Within PBEsol, a (001) slab of V8AlGe2 (space group C2/m) (16.8 Å slab) is found to have a density of states within about 0.2 eV of the Fermi level of 0.933 states/eV per atom. Within TASK, Au_Mg in chalcopyrite MgSiP2 (1 in every 16 substituted) is found to have a theoretical widest gap near the Fermi level of 1.341 eV and a theoretical gap between filled and empty levels of 0.180 eV. Experimentally, undoped MgSiP2 (chalcopyrite, I-42d) has a band gap of 2.34 eV (UV-vis-NIR transmittance). Within SevenNet-l3i5+D3(BJ) (machine-learned potential), a neutral S vacancy (site 1 of 5) in MgHg2Zn2S5 (space group R3m) (30-atom cell, from the pure elements) is found to have a formation energy of 2.3 eV. Within LDA, the (100) surface of Pd2Au3Sn2 (space group C2/m) (4.6 Å film) is found to have a density of states within about 0.2 eV of the Fermi level of 0.514 states/eV per atom. Hf3TiS4Se4 (space group Cm) was studied in rVV10 (remark: without LO-TO splitting), where its highest zone-center phonon frequency equals 317 cm-1. ZnSnO3 (space group Pnma) was studied in PBEsol, where its formation energy equals -1.6 eV/atom. Within r2SCAN+SOC, a (11-20) slab of Sc4InSnC2 (space group P-6m2) (5.0 Å slab) is found to have a work function of 3.3 eV. Ta_Np in NpP (space group Fm-3m) (1 in every 16 substituted) was studied in PBEsol, where its substitution energy equals -0.3 eV.